First-principles data

| compound | space group | system | functional | bulk modulus [GPa] | experimental value |
|---|---|---|---|---|---|
| YScN₂ | I4₁/amd | - | PET-OMat-S+D3(BJ) (machine-learned potential) | 176 | - |
| Ca2MgZnN2I2 | Cmm2 | - | PET-OMat-S (machine-learned potential) | 37 | - |
| CuAu-ordered GaAs₀.₅Sb₀.₅ | P4̄m2 | cell parameters taken from Ga₂PSb | PET-OMat-S (machine-learned potential) | 68 | - |
| PbSi₂N₄ | I4̄2d | - | MACE-MPA-0 (machine-learned potential) | 141 | - |
| TeMoO6 | P4mm | - | SevenNet-0 (machine-learned potential) | 147 | - |
| TiN | P6₃/mmc | - | MACE-MPA-0 (machine-learned potential) | 264 | TiN (rock-salt, Fm-3m): bulk modulus 318 GPa |
| ordered Ta₅Ge₂.₅Si₀.₅ | Fmm2 | - | MACE-MPA-0 (machine-learned potential) | 247 | - |
| bcc Ta | - | - | DFT (PBEsol) | 208 | bulk modulus 192 GPa (bcc, Vinet fit, Ar pressure medium, high-pressure XRD) |
| SrScGeH | P6̄m2 | - | PET-OMat-S+D3(BJ) (machine-learned potential) | 54 | - |
| bcc Fe | - | - | DFT (PBE) | 188 | bulk modulus 172 GPa (polycrystal, 298 K) |
| Ga₃As₂Bi | I4̄m2 | - | r2SCAN meta-GGA | 59 | - |
| InGa3N4 | Cm | - | DFT (PBEsol) | 171 | - |
| Ba₂SrZr₃O₉ | P4/mmm | - | rigid-ion Morse (force field) | 181 | - |
| GaSb | - | - | PET-OMAD-S (machine-learned potential) | 48 | bulk modulus 57 GPa |
| TiAlN2 | P-4m2 | - | SevenNet-l3i5 (machine-learned potential) | 203 | - |
| BaSrCu2O4 | Amm2 | - | MACE-MPA-0 (machine-learned potential) | 85 | - |